Computed values

We ran LDA on an arsenic substitutional on ruthenium (site 2 of 2) in nine-layer rhombohedral BaRuO3 (1/6 substitution) (remark: doubtful: it includes the strain energy of another functional's geometry) and found that its ΔE_sub is 0.08 eV.
Measurements on Ni2 Si2 Zr1 (I4/mmm) find a = 3.75, c = 9.68 Å (diffraction). We ran r2SCAN on tetragonal Ni2 Si2 Zr1 [I4/mmm] and found that its lattice constant a is 3.751 Å and its c lattice constant is 9.639 Å.
When neutral scandium on the gallium site in orthorhombic Ga2 Sc5 Si1 [Fmmm] (32-atom simulation cell) is calculated with HSE06, the density of states N(E) averaged over approximately EF ± 0.4 eV is 0.685 states/eV per atom.
We ran HSE06 on a germanium substitutional on aluminum in cubic Al1 F6 Fr2 Tl1 [Fm-3m] (1/4 substitution) and found that its theoretical largest eigenvalue gap in the neighborhood of the Fermi level is 4.508 eV and its theoretical HOMO-LUMO gap is 0.000 eV.
When the (001) surface of tetragonal Bi4 Hf5 [I4/m] (3.8 Å thick film) is calculated with HSE06 (remark: doubtful: it includes the strain energy of another functional's geometry), the E_surf is 1.18 J/m².
We ran PBEsol on Li2MgZrSeS3 [Pm] and found that its mean Se–neighbor distance (6 nearest neighbors) is 2.666 Å and its mean S–neighbor distance (6 nearest neighbors) is 2.608 Å.
When tetragonal Ag1 Au1 Br4 Cl2 Cs2 [I4/mmm] is calculated with r2SCAN, the hole effective mass (harmonic mean over directions) is 0.325 m_0.
We ran r2SCAN+D3(BJ) on a 2D slab of monoclinic Ni1 Se6 V2 [C2/m] (2L) and found that its workfunction is 5.30 eV.
When orthorhombic Hg1 S3 Zn2 [Fdd2] is calculated with PBEsol, the formation energy per atom is -0.59 eV atom⁻¹.
Measurements on FeSi2 (P4/mmm) find a = 2.69, c = 5.134 Å (tetragonal). When tetragonal FeSi2 is calculated with r2SCAN, the lattice constant a is 2.678 Å and the c lattice constant is 5.110 Å.
When CuAlSe2 [R3m] is calculated with r2SCAN, the lattice constant a is 3.974 Å and the c lattice constant is 19.15 Å.
When a gold substitutional on copper in tetragonal Cu1 Hf4 Rh1 [P4/mmm] (1/4 substitution) is calculated with PBEsol, the density of states N(E) averaged over approximately EF ± 0.4 eV is 0.681 states/eV per atom.
We ran Hartree-Fock on triclinic Ge3 O12 Si1 Zn4 [P-1] and found that its theoretical Eg is 13.85 eV.
We ran mBEEF on the (110) surface of tetragonal Hg2 S1 Te1 [I-42d] (6.6 Å thick film) (remark: doubtful: it includes the strain energy of another functional's geometry) and found that its E_surf is 0.15 J/m².
We ran HISS on a cadmium substitutional on calcium in monoclinic Ca2 Mo1 O5 [C2] (1/8 substitution) and found that its theoretical largest eigenvalue gap in the neighborhood of the Fermi level is 5.104 eV and its theoretical HOMO-LUMO gap is 5.104 eV.
When the (11-20) surface of trigonal Ba1 La1 Si2 Zn2 [P-3m1] (6.4 Å thick film) is calculated with HSE06, the theoretical Eg is 0.00 eV.